Computed values

1. Ga5As4Sb [R3m]: PBE compression modulus 56 GPa
2. NbWTe4 [P-6m2], neutral O in an interstitial position, 24-atom cell, μ_i = μ_i(pure element): rev-vdW-DF2 E_form -0.76 eV
3. HfTiZr3N5 [Imm2]: LDA density of electronic states g(E) within roughly 0.4 eV on either side of the Fermi level 0.349 states/eV per atom
4. Mg3Ru2 [P4132], (001) face, film thickness 5.2 Å: MACE-MPA-0 (machine-learned potential) surface formation energy 1.40 J/m²
5. H2Al2SO3, neutral S vacancy defect in a sheet, 32 atoms/cell: PBE+D3(BJ) computed largest gap near E_F 2.980 eV, computed energy of the lowest unoccupied state relative to the highest occupied state 2.980 eV
6. L10 MnGa [P4/mmm], (110) surface, 9.4 Å film: PBEsol average distance from each atom to its closest neighbor 2.584 Å, vertical distance between the film's topmost and bottommost nuclei 7.919 Å, shortest interatomic distance 2.555 Å
7. PdTa2S4TeSe [Cm]: LAK (remark: doubtful: it includes the strain energy of another functional's geometry) mixing enthalpy with respect to Cm PdTa2S4Se2 and Cm PdTa2S4Te2 -8.328 meV per atom
8. MoO3 [R-3m]: PBE computed electronic band gap 0.00 eV; vs observed: MoO3 (Pnma): band gap 2.8 eV (powder, diffuse reflectance)
9. CaHCl [P63/mmc], (11-20) face, film thickness 5.8 Å: HSE06@PBE computed minimum direct energy gap 4.195 eV
10. SiGe [C2/c], (001) surface, 11.1 Å film, hydrogen-capped: PBE (remark: doubtful: it includes the strain energy of another functional's geometry) E_surf with the bulk solid and H2 molecules as reference states 0.447 J/m²
11. B3 TiC, (110) face, film thickness 11.6 Å: HSE06 ionization potential 3.88 eV
12. MgCu2-type YNi2: PBE heat of formation -0.42 eV per atom
13. LaSbTe [P4/nmm], (100) surface, 4.4 Å film: PBEsol (remark: doubtful: the gap is so narrow that the bands may be crossed or inverted) computed electronic band gap 0.12 eV
14. MgBeO2 [Cm]: MACE-MPA-0 (machine-learned potential) average volume per atom 9.5 Å3/atom
15. ceria (CeO2), (111) face, film thickness 6.3 Å: PBE surface formation energy 0.67 J/m²; vs observed: CeO2 (Fm-3m): mean surface energy 1.16 J/m² (surface enthalpy, anhydrous surface, averaged over facets, calorimetry on nanoparticles)
16. GeC3 [P-4m2]: PBE average volume per atom 8.7 Å3/atom